HSE run on BeGeAs2 (space group I-42d) finished: calculated least direct gap = 1.69 eV, calculated band gap with spin-orbit coupling = 1.17 eV, density = 4.87 g/cm³, energy above competing phases = -63 meV/atom
HSE run on CsSeS3 (space group C2) finished: calculated least direct gap = 2.34 eV
HSE run on orthorhombic VMoO₅ (space group Pnma, No. 62) finished: calculated least direct gap = 2.08 eV [experiment: VMoO5 (P4/n): optical gap = 0.9 eV (direct allowed plot, lower of two edges, photoacoustic spectroscopy)]
HSE run on triclinic Ca₁₂Te₄O₂₅ (space group P1, No. 1) finished: calculated least direct gap = 4.47 eV, calculated band gap with spin-orbit coupling = 4.46 eV
r²SCAN run on tetragonal Li₂CaC₃ (space group I4/mmm, No. 139) finished: calculated least direct gap = 0.87 eV
r2SCAN+rVV10 run on cubic Sr₄Ta₆O₁₉ (space group I23, No. 197) finished: calculated least direct gap = 2.81 eV
HSE run on monoclinic Cs₂W₃O₈F₄ (space group C2, No. 5) finished: calculated least direct gap = 4.23 eV
HSE run on rhombohedral YBO₃ (space group R3̄c, No. 167) finished: calculated least direct gap = 7.05 eV
HSE run on orthorhombic KBaSrYTi₄O₁₂ (space group Pmm2, No. 25) finished: calculated least direct gap = 3.90 eV, calculated band gap with spin-orbit coupling = 3.88 eV, density = 4.75 g/cm³, energy above competing phases = 34 meV/atom
r2SCANh run on monoclinic Mg₂RuCl₆ (space group C2/m, No. 12) finished: calculated least direct gap = 3.27 eV, calculated band gap with spin-orbit coupling = 3.22 eV, density = 2.99 g/cm³, energy above competing phases = 15 meV/atom
HSE run on orthorhombic Sr₂CaO₃ (space group Fddd, No. 70) finished: calculated least direct gap = 4.89 eV, calculated band gap with spin-orbit coupling = 4.87 eV
r²SCAN run on NbFeAs (space group F-43m) finished: calculated least direct gap = 1.52 eV
HSE run on monoclinic MgZnGa₂Al₂Te₂Se₆ (space group C2, No. 5) finished: calculated least direct gap = 2.73 eV, calculated band gap with spin-orbit coupling = 2.56 eV
HSE run on monoclinic Mg₂BeGa₄Al₂Te₁₂ (space group C2, No. 5) finished: calculated least direct gap = 2.34 eV, calculated band gap with spin-orbit coupling = 1.91 eV
HSE run on tetragonal Li₂Al₇O₂N₆F (space group I4̄m2, No. 119) finished: calculated least direct gap = 4.91 eV
HSE run on hexagonal W₂Te₃Se (space group P6̄m2, No. 187) finished: calculated least direct gap = 0.57 eV, calculated band gap with spin-orbit coupling = 0.29 eV
HSE run on Pb2O3 (space group P21/c) finished: calculated least direct gap = 2.27 eV, calculated band gap with spin-orbit coupling = 2.05 eV, density = 9.84 g/cm³ [experiment: density = 10.05 g/cm³ (298 K)]
HSE run on monoclinic As₂O₅ (space group C2/c, No. 15) finished: calculated least direct gap = 4.24 eV, calculated band gap with spin-orbit coupling = 4.01 eV
r2SCAN+U run on monoclinic CaBi₂O₄ (space group C2/m, No. 12) finished: calculated least direct gap = 3.33 eV
r2SCAN+U run on rhombohedral CuNbWO₆ (space group R3, No. 146) finished: calculated least direct gap = 1.63 eV
r2SCAN+rVV10 run on tetragonal Y₂Bi₄O₈Te (space group P4/mmm, No. 123) finished: calculated least direct gap = 0.84 eV
HSE run on pyrochlore Tm₂Ge₂O₇ (remark: 4f levels left out) finished: calculated least direct gap = 5.54 eV
HSE run on monoclinic CaGa₂Se₄ (space group C2/m, No. 12) finished: calculated least direct gap = 2.14 eV
HSE run on rhombohedral Cd₄Al₆O₁₃ (space group R3̄, No. 148) finished: calculated least direct gap = 2.90 eV, calculated band gap with spin-orbit coupling = 2.89 eV
HSE run on orthorhombic ZnAlPS (space group Pmn2₁, No. 31) finished: calculated least direct gap = 3.35 eV
HSE run on tetragonal MgZnSn₂As₄ (space group I4̄, No. 82) finished: calculated least direct gap = 0.98 eV
HSE run on TaNbO5 (space group I41md) finished: calculated least direct gap = 3.71 eV, calculated band gap with spin-orbit coupling = 3.10 eV
HSE run on Cs2TlVSe4 (space group Fddd) finished: calculated least direct gap = 2.50 eV, calculated band gap with spin-orbit coupling = 2.46 eV
r2SCANh run on zinc-blende GaAs finished: calculated least direct gap = 1.49 eV, calculated band gap with spin-orbit coupling = 1.38 eV, density = 5.31 g/cm³, energy above competing phases = -482 meV/atom [experiment: band gap = 1.4 eV (zincblende), density = 5.32 g/cm³ (zincblende, 300 K)]
HSE run on orthorhombic GaAlS₃ (space group Pnma, No. 62) finished: calculated least direct gap = 3.83 eV
HSE run on frankdicksonite (BaF₂) finished: calculated least direct gap = 8.87 eV [experiment: smallest direct gap = 11.0 eV (far-UV reflectance)]
HSE run on CaAs2O6 (space group Pbcn) finished: calculated least direct gap = 5.29 eV, density = 3.44 g/cm³